Formula & System & Method & Mean atomic volume [Å3/atom] & experiment \\
\hline
D022-TiGa$_{3}$ & +0.5% isotropic strain within the (001) plane & DFT (LDA) & 14.9 & unstrained TiGa3 (I4/mmm): volume = 15.75 Å³/atom (diffraction) \\